First-principles data

Ni3Au (Imm2) | LDA | average DOS within approximately ±0.2 eV of the Fermi level 1.713 states/eV per atom | average Fermi velocity 1.723 10⁵ m/s | spin polarization near the Fermi level -75.30 % | highest spin magnetic moment among all atomic sites 0.527 μB
Ca3BaS (Pm-3m, No. 221) | PBE | bulk modulus B 23 GPa
ScAsSe2Te, sheet | HSE06 (remark: doubtful) | conduction band minimum below the vacuum level 5.18 eV
Ga4As3Bi (Pmm2, No. 25), pressurized to 4 GPa | LDA | average DOS within approximately ±0.2 eV of the Fermi level 0.015 states/eV per atom
Sc2O3 (scandium oxide) (R-3c, No. 167) | RPBE | mean atomic volume 12.2 A^3/atom; vs measured: Sc2O3 (Ia-3): volume 11.89 Å³/atom (296 K, diffraction)
LaNiAs (P6_3/mmc, No. 194) | PBE | net spin moment 0.00 μB per atom
W3TaS4Se4 (P3m1, No. 156), +1.6% isotropic strain within the (0001) plane | LDA | average DOS within approximately ±0.4 eV of the Fermi level 0.188 states/eV per atom
Ge2Si (C2/m, No. 12), -0.5% isotropic strain within the (010) plane | HSE06@PBE | theoretical minimum direct band gap 0.857 eV